When a (10-10) slab of Y3Cu2In3 (P-62m) (t_film = 6.5 Å) is calculated with PET-OMat-S (machine-learned potential), the surface energy is 1.15 J/m².
When phosphorus incorporated on the sulfur sublattice (next to 2 Co, 1 Cr and 1 Mg) in MgCoCrS4 (Imma) (1 out of 16) is calculated with TM, the calculated widest gap near the Fermi level is 0.217 eV and the calculated gap between filled and empty levels is 0.217 eV.
We ran vdW-DF2 on TaRuSi (P21/m) and found that its density of states within about 0.4 eV of the Fermi level is 0.634 states/eV per atom.
When yttrium incorporated on the lanthanum sublattice in lanthanum orthovanadate (P21/c) (1 out of 4) is calculated with B3PW91, the calculated widest gap near the Fermi level is 5.320 eV and the calculated gap between filled and empty levels is 5.320 eV. When undoped LaVO4 (monoclinic monazite, P21/c) is measured, the band gap is 3.5 eV (powder).